crystal & symmetry & system & theory & theoretical smallest direct gap [eV] & measured \\
\hline
alpha-PbO & P4/nmm & +1.5% uniaxial strain along [001] & LDA & 2.212 & unstrained PbO (P4/nmm): smallest direct gap = 2.84 eV (300 K, optical absorption) \\
beta-Si3N4 & #176 & +2% [0001] uniaxial strain & mBJ & 5.623 & unstrained Si3N4 (c (cubic), Fd-3m): band gap = 4.8 eV \\
1T-HfS2 & - & +1.5% [1-100]/[11-20] shear strain & r2SCAN0 & 3.719 & - \\
chalcostibite CuSbS2 & Pnma & -2.4% biaxial strain in the (100) plane & HSE & 1.821 & unstrained CuSbS2 (Pnma): smallest direct gap = 1.45 eV (powder, diffuse reflectance) \\
K3Cd2Cl7 & #139 & lattice fixed to that of Rb3Cd2Cl7 & HSE & 4.270 & - \\
ordered Sn0.5Ge0.5S & #6 & - & rVV10 & 0.775 & - \\
SO2 & #40 & - & HSE & 6.362 & - \\
CsInTe2 & #119 & - & GGA-PBEsol & 0.713 & - \\
double perovskite Ba2ScNbO6 & #225 & pressurized to 4 GPa & HSE & 4.250 & - \\
LiRhSSe & #160 & - & HSE & 1.918 & - \\
MgCd5S2Te4 & #156 & pressurized to 1.5 GPa & HSE & 1.100 & - \\
BaS2 & Immm & - & OFR2 & 1.425 & - \\
InTaSe4 & P2/c & +2% uniaxial strain along [100] & HISS+SOC & 0.790 & - \\
HgZn3SeTe3 & #160 & - & GW (G0W0@HSE06) & 0.955 & - \\
RbMgRhCl6 & #149 & - & LDA & 1.796 & - \\
GaAl3P2As2 & #25 & - & GW (G0W0@r2SCAN) & 2.209 & - \\